Simulation summary

BEEF-vdW run on SnCuAg2S4 [I-4], In_Sn, 1/4 substitution finished: DOS within ~0.4 eV of EF = 0.645 states/eV per atom
HSE06 run on BeCdSe2 [Pna21], (100) surface, 10.1 Å film finished: electron affinity (EA) = 3.48 eV
r2SCAN run on RhPd5 [Cmmm], (100) surface, 7.7 Å film finished: computed band-gap energy = 0.00 eV
r2SCAN+rVV10 run on Mg3CaBa2 [P4/mmm], Zr_Ca, doped with 25% zirconium finished: DOS within ~0.4 eV of EF = 0.923 states/eV per atom
MACE-MPA-0 (machine-learned potential) run on Cr6Ta7 [R-3m] finished: Hill-averaged shear modulus GH = 57.70 GPa, Hill-averaged Young's modulus = 158.9 GPa, C11 = 309.9 GPa, C12 = 180.3 GPa, C13 = 173.4 GPa, C33 = 274.6 GPa
r2SCAN run on LiWF6 [Fm-3m], Ca substituting for Li, 1 in 4 (remark: doubtful: the average over energy may be far from the value at the Fermi level itself, and can even change the other way) finished: DOS within ~0.4 eV of EF = 0.928 states/eV per atom
r2SCAN run on AlFeMn [P4/nmm] (remark: doubtful: it relaxed to a cell whose proportions differ from the given one's by over 8%) finished: net spin moment = 1.43 μB per atom
HSE06 run on PtCo2Te6 [P-31m] (remark: doubtful: it includes the strain energy of another functional's geometry) finished: enthalpy of formation = -0.30 eV/atom
r2SCAN run on CaYAuGe [F-43m] finished: enthalpy of formation = -0.84 eV/atom
HSEsol run on KHBr2 [P63/mmc], (11-20) slab, t_film = 12.8 Å finished: computed direct band gap = 5.518 eV
PET-OMAD-S (machine-learned potential) run on Ir4Ta2ScYSb2P2 [Pm] finished: Hill-averaged shear modulus GH = 59.06 GPa, Hill-averaged Young's modulus = 156.7 GPa, maximum phonon frequency at Γ (simulation cell) = 307.7 cm^-1, alloy formation enthalpy from the Pm parent compounds YScTa2Ir4Sb4 and YScTa2Ir4P4 = 30.86 meV per atom, Hill-averaged Poisson ratio = 0.326, longitudinal sound velocity vl (polycrystalline) = 4.496 km s⁻¹
PET-OMat-S+D3(BJ) (machine-learned potential) run on CdLi4P2 [R-3m], V_Li (q = 0) (6-fold site), 28-atom cell, chemical potentials of the pure elements finished: E_form = 2.27 eV
PBEsol run on ordered Na2AgI2.5Cl0.5 [C2/m] finished: harmonic mean of the directional hole effective masses = 0.653 m0, Hill-averaged shear modulus GH = 8.40 GPa, Hill-averaged Young's modulus = 22.18 GPa, maximum phonon frequency at Γ (simulation cell) = 176.3 cm^-1, Hill-averaged Poisson ratio = 0.321, longitudinal sound velocity vl (polycrystalline) = 2.637 km s⁻¹
DD-r2SCANH run on CuAlSnSe4 [I-4] finished: computed largest Eg near the Fermi energy = 1.892 eV, computed HOMO-LUMO energy gap ΔEHL = 1.892 eV; vs observed: CuAlSnSe4 (tetragonal): band gap 1.9 eV
HSE06 run on MgCu2GeTe4 [I-42m], Pd substituting for Cu, 1 in 8 finished: computed largest Eg near the Fermi energy = 0.555 eV, computed HOMO-LUMO energy gap ΔEHL = 0.000 eV
r2SCAN run on In3Ir [Pnma], (110) slab, t_film = 8.3 Å finished: average nearest-neighbour interatomic distance = 2.708 Å, slab thickness between the outermost nuclei = 6.867 Å, shortest interatomic contact = 2.627 Å
WC run on Sc6O [P-31m], V_Sc (q = 0), 28-atom cell, Sc-rich growth conditions (remark: doubtful: it includes the strain energy of another functional's geometry) finished: E_form = 2.40 eV
PBEsol run on In3BiTe4 [I4/mmm] finished: enthalpy of formation = -0.24 eV/atom
HSE06 run on CuRhYLa [F-43m], (110) slab, t_film = 12.3 Å finished: vacuum work function = 2.80 eV
r2SCAN+rVV10 run on WNbS3Te [Pmm2] finished: unit cell dimension a = 3.353 Å, unit-cell parameter b = 12.88 Å, length of lattice vector c = 5.794 Å
mTASK run on AuSr2Ge3 [Fmmm], Pb_Ge (site 2 of 2), 1/12 substitution finished: DOS within ~0.4 eV of EF = 0.169 states/eV per atom
SCAN+rVV10 run on Tl4ZrTe4 [C2/m], I substituting for Te (next to 4 Tl and 2 Zr), 1 in 12 finished: substitution energy = -0.33 eV
MACE-MPA-0 (machine-learned potential) run on aluminum antimonide [P63/mmc] finished: atomic volume = 23.7 A^3/atom; vs observed: AlSb (F-43m): volume 28.86 Å³/atom (diffraction)
HSE06 run on Mo3TaSe6Te2 [P1], V_Mo (q = 0) (site 3 of 3), 24-atom cell, chemical potentials of the pure elements (remark: doubtful: it includes the strain energy of another functional's geometry) finished: E_form = 4.53 eV
PBEsol+DMFT run on Ti3CAsN [P-3m1] finished: long-time d-shell moment in the paramagnet (maximum over sites) = 0.081 μB, instantaneous d-shell moment (maximum over sites) = 1.550 μB
PBEsol run on ZnBaP [C2/m], (010) slab, t_film = 12.5 Å finished: E_vac − E_VBM = 2.98 eV
r2SCAN run on Sn2GaInBa3 [Imm2] finished: atomic volume = 36.7 A^3/atom
PBEsol run on V2Ti2ZrN5 [I4/mmm], (110) slab, t_film = 4.2 Å finished: DOS within ~0.2 eV of EF = 0.783 states/eV per atom
LDA run on Zr3NbS8 [R-3m], sheet, 1 layer (remark: doubtful: it includes the strain energy of another functional's geometry) finished: enthalpy of formation = -1.46 eV/atom
HISS run on InB2P2As [P3m1], (11-20) surface, 7.0 Å film finished: computed band-gap energy = 1.38 eV
vdW-DF2 run on Al2B2PSb2As [Cm] finished: DOS within ~0.4 eV of EF = 0.099 states/eV per atom
r2SCAN run on AuRh3Y2 [R-3m] finished: unit cell dimension a = 5.390 Å, length of lattice vector c = 13.05 Å